{"compound": "ordered In0.5Sc0.5N", "space_group": "No. 164", "system": "P-3m1 chemical order, 25% hetero-pairs", "method": "LDA", "remark": "doubtful: it includes the strain energy of another functional's geometry", "formation energy [eV per atom]": -1.30}
{"compound": "fcc Cu", "method": "PET-OMat-S (machine-learned potential)", "volume [Å³ per atom]": 11.8, "expt.": "volume = 11.50 Å³/atom (diffraction)"}
{"compound": "NiAs-type BaO", "space_group": "No. 194", "method": "r²SCAN", "median energy of the optical transitions [eV]": 8.052}
{"compound": "CdHg4Se2Te3", "space_group": "I-4m2", "method": "PBEsol", "lattice constant a [Å]": 4.517, "lattice constant c [Å]": 31.61, "density [g/cm³]": 7.495, "mean distance to the nearest neighbour [Å]": 2.735}